Computed values

Formula	Symmetry	System	Functional	Atomic volume [Å³ per atom]	expt.
IrCoGeSi	P21	-0.75% uniaxial strain along [100]	PET-OMat-S (machine-learned potential)	13.3	-
B2 TiCu	Pm-3m	-	SevenNet-0 (machine-learned potential)	14.6	TiCu (P4/mmm): volume = 14.08 Å³/atom (diffraction)
tetragonal bismuth(III) oxychloride	-	external pressure of 8 GPa	PBE+D3(BJ)	16.9	BiOCl (P4/nmm) at ambient pressure: volume = 18.52 Å³/atom (diffraction)
gamma-GaSe	R3m	+2% biaxial strain in the (0001) plane	DFT-LDA	24.0	unstrained GaSe (P63/mmc): volume = 24.24 Å³/atom (diffraction)
LuMnHg2	P4/mmm	-	MACE-MPA-0 (machine-learned potential)	21.2	-
ZrGa2-type TiAl2	-	-	GGA-PBE	16.0	volume = 16.09 Å³/atom (diffraction)
CoPt2RuSi4	Pm	external pressure of 6 GPa	r2SCAN meta-GGA	13.4	-
rhombohedral elemental antimony	R-3m	ε_biax = -1% in the (0001) plane	PBE+D3	31.1	unstrained Sb (R-3m): volume = 30.20 Å³/atom (diffraction)
Hf2CSi	R-3m	-	optB88-vdW	15.6	-
VRh3O6	Cmmm	-	PBE+U	11.0	-
SnSi3	P3m1	-	r2SCAN meta-GGA	23.5	-
beta1-trinickel silicide	-	ε_biax = +2.4% in the (111) plane	GGA-PBEsol	10.7	-
GeSiO4	C2221	-1% uniaxial strain along [001]	GGA-PBEsol	14.3	-
InTaC2	P63mc	-	GGA-PBEsol	15.1	-
ordered Mg0.75Zn0.25O	Cmmm	-	rigid-ion Morse (force field)	9.4	-
LaNi2Ge2	I4/mmm	-	PET-OMAD-S (machine-learned potential)	16.9	-
HfNbCSi	R3m	-	GGA-PBEsol	14.5	-
ordered Mg0.5Zn0.5O	R3m	-	PET-OMAD-S (machine-learned potential)	11.9	-
CdNiPCl	I-4m2	-	RPBE	20.3	-
TaNbCN	Cm	Cm site ordering, fraction of unlike pairs = 75%	PET-OMat-S (machine-learned potential)	11.3	-
Pd3In2MnO8	P-1	-	PBE+U	12.2	-
ordered PtGe0.375Si0.625	Pm	ε_biax = -0.5% in the (001) plane	GGA-PBE	15.8	-
ordered SnReSe0.5Te3.5	P3m1	-	r2SCAN+rVV10	27.8	-
Dy2FeAl	P63cm	-	GGA-PBE	21.2	-